Computed values

## tetragonal Sc2Cu2Ba3O5Se2 (I4/mmm)
r2SCAN+rVV10 results
computed least direct gap: 1.93 eV
experimental value: band gap 3.09 eV (powder, diffuse reflectance)

## GeCl4 (I-43m)
r2SCAN+D4 results
computed least direct gap: 4.81 eV

## cubic ThO2 (Fm-3m)
HSE06 results
computed least direct gap: 6.23 eV
density: 10.09 g/cm³
energy above competing phases: -356 meV/atom
experimental value: band gap 5.4 eV (fluorite (cubic), single crystal, spectroscopic ellipsometry), density 10 g/cm³ (face-centred cubic)

## orthorhombic SnSc2F8 (Cmc21)
HSE06 results
computed least direct gap: 4.31 eV

## tetragonal Sn2KBr5 (I4/mcm)
HSE06 results
computed least direct gap: 3.15 eV

## tetragonal Ga2MgS4 (I-4)
HSE06 results
computed least direct gap: 3.84 eV

## monoclinic LuNa3Cl6 (P21/c)
HSE06 results
computed least direct gap: 6.59 eV
density: 3.00 g/cm³
energy above competing phases: 10 meV/atom

## dolomite-type MgCdC2O6 (R-3)
HSE06 results
computed least direct gap: 6.50 eV